{"formula": "tetragonal ordered Sc₀.₅Al₀.₅N", "sg": "P4/mmm", "xc": "GW (G₀W₀@PBEsol)", "calculated minimum vertical band gap [eV]": 1.771}
{"formula": "defect chalcopyrite zinc selenogallate", "case": "biaxial ε∥ = +2%, (001) plane", "xc": "r²SCAN", "calculated minimum vertical band gap [eV]": 1.933, "observed": "unstrained ZnGa2Se4 (I-4): band gap 2.47 eV (powder, 295 K, diffuse reflectance)"}
{"formula": "chalcopyrite CdGeAs2", "sg": "I-42d", "xc": "HSE06@PBE", "calculated minimum vertical band gap [eV]": 0.245, "observed": "band gap 0.53 eV"}
{"formula": "CdTeMoO6", "case": "sheet", "xc": "HSE06@PBE", "calculated minimum vertical band gap [eV]": 4.893}
{"formula": "orthorhombic Zn₂MgO₃", "sg": "Imm2", "case": "5 GPa", "xc": "HSE06@PBE", "calculated minimum vertical band gap [eV]": 3.381, "observed": "Zn2MgO3 (alloy, P63mc): band gap 3.99 eV (film, optical transmission)"}
{"formula": "trigonal TiO₂ (titanium(IV) oxide)", "sg": "P3₂21", "xc": "r2SCAN0", "calculated minimum vertical band gap [eV]": 6.186, "observed": "TiO2 (anatase, I41/amd): smallest direct gap 3.5 eV"}
{"formula": "monoclinic ordered MoS₀.₂₅Se₁.₇₅", "sg": "Pm", "case": "uniaxial [100] strain of -1%", "xc": "vdW-DF-cx", "calculated minimum vertical band gap [eV]": 1.272}
{"formula": "SrF2", "sg": "Pnma", "xc": "PBE0@PBE", "calculated minimum vertical band gap [eV]": 9.892}
{"formula": "tetragonal Sr₂GaTaO₆ (strontium gallium tantalate)", "sg": "I4/m", "case": "biaxial ε∥ = +1%, (001) plane", "xc": "HSE06@PBE", "calculated minimum vertical band gap [eV]": 5.890}
{"formula": "tetragonal ordered In₀.₅Ga₀.₂₅Al₀.₂₅P", "sg": "P4̄m2", "case": "biaxial ε∥ = -0.5%, (001) plane", "xc": "GW (G₀W₀@PBE)", "calculated minimum vertical band gap [eV]": 1.994}
{"formula": "SnGe4Si", "sg": "C2", "xc": "revPBE", "remark": "doubtful: the gap is so narrow that the bands may be crossed or inverted", "calculated minimum vertical band gap [eV]": 0.199}
{"formula": "GaScN2", "sg": "P3m1", "xc": "GW (G₀W₀@PBE)", "calculated minimum vertical band gap [eV]": 3.205}
{"formula": "tetragonal ordered Hf₀.₅Zr₀.₅O₂", "sg": "P4̄m2", "case": "biaxial ε∥ = -1.2%, (001) plane", "xc": "PBEsol", "calculated minimum vertical band gap [eV]": 4.343}
{"formula": "SnPt2S3Se3", "sg": "P3m1", "case": "+1.5% uniaxial strain along [11-20]", "xc": "PBE0@PBE", "calculated minimum vertical band gap [eV]": 1.935}
{"formula": "monoclinic PtSnS₄", "sg": "P2/m", "case": "-2.25% biaxial strain in (001), no Poisson relaxation", "xc": "HSE06@PBE", "calculated minimum vertical band gap [eV]": 1.516}
{"formula": "monoclinic ordered Ge₁.₅SnSi₀.₅N₄", "sg": "Pm", "case": "uniaxial [100] strain of +3%", "xc": "PBEsol", "calculated minimum vertical band gap [eV]": 1.286}
{"formula": "trigonal ordered W₀.₅Mo₀.₅SeTe", "sg": "P3m1", "case": "+4.5% shear deformation between [112̄0] and [0001]", "xc": "HSE06@PBE", "calculated minimum vertical band gap [eV]": 1.762}
{"formula": "α-quartz germanium(IV) oxide", "xc": "HSE06", "calculated minimum vertical band gap [eV]": 5.546, "observed": "band gap 6.6 eV (hexagonal, quartz type)"}
{"formula": "orthorhombic Ag₂S (disilver sulfide)", "sg": "Cmcm", "case": "biaxial ε∥ = -2.4%, (100) plane", "xc": "PBEsol", "calculated minimum vertical band gap [eV]": 0.909, "observed": "unstrained Ag2S (α, P21/c): band gap 0.9 eV (bulk, approximate value)"}
{"formula": "cubic ordered Mg₀.₅Cd₀.₅In₂O₄", "sg": "F4̄3m", "case": "uniaxial [110] strain of -3%", "xc": "HSE06@PBE", "calculated minimum vertical band gap [eV]": 2.956}
{"formula": "orthorhombic ordered InSe₀.₅S₀.₅", "sg": "Pmn2₁", "case": "biaxial ε∥ = +1.6%, (001) plane", "xc": "HSE06@PBE", "calculated minimum vertical band gap [eV]": 2.138}
{"formula": "tetragonal ZnPbTe₂", "sg": "I4/mcm", "case": "4 GPa", "xc": "AM05", "remark": "doubtful: the gap is so narrow that the bands may be crossed or inverted", "calculated minimum vertical band gap [eV]": 0.115}
{"formula": "orthorhombic SnS (stannous sulfide)", "sg": "Pnma", "case": "uniaxial [001] strain of -1%", "xc": "HSE06@PBE", "calculated minimum vertical band gap [eV]": 1.238, "observed": "unstrained SnS (orthorhombic, Pnma): smallest direct gap 1.3 eV"}
{"formula": "perovskite potassium trifluoromagnesate", "sg": "Pm3̄m", "case": "+3% biaxial strain in (001), no Poisson relaxation", "xc": "HSE06@PBE", "calculated minimum vertical band gap [eV]": 9.352}
{"formula": "monoclinic Au₇InO₄", "sg": "C2/m", "case": "biaxial ε∥ = +2%, (100) plane", "xc": "TPSS", "calculated minimum vertical band gap [eV]": 0.723}
{"formula": "monoclinic Cu₅YBa₂S₆", "sg": "C2/m", "case": "+1.5% biaxial strain in (100), no Poisson relaxation", "xc": "PBE", "calculated minimum vertical band gap [eV]": 1.155}
{"formula": "YGaN2", "sg": "I41/amd", "xc": "PBE", "calculated minimum vertical band gap [eV]": 1.655}
{"formula": "Mg7SeTe6", "sg": "R-3m", "case": "+2.4% biaxial strain in the (0001) plane", "xc": "PBE", "calculated minimum vertical band gap [eV]": 1.010}
{"formula": "monoclinic Ge₂SiN₄", "sg": "P2₁/m", "case": "uniaxial [001] strain of +2%", "xc": "PBE0@PBE", "calculated minimum vertical band gap [eV]": 4.785}
{"formula": "GeSSe", "case": "freestanding sheet", "xc": "r²SCAN", "calculated minimum vertical band gap [eV]": 0.958}
{"formula": "rhombohedral ordered AlSe₀.₅S₀.₅", "sg": "R3m", "xc": "GW (G₀W₀@PBE)", "calculated minimum vertical band gap [eV]": 3.413}
{"formula": "CdMgSSe", "sg": "P3m1", "xc": "GW (G₀W₀@PBE)", "calculated minimum vertical band gap [eV]": 2.741}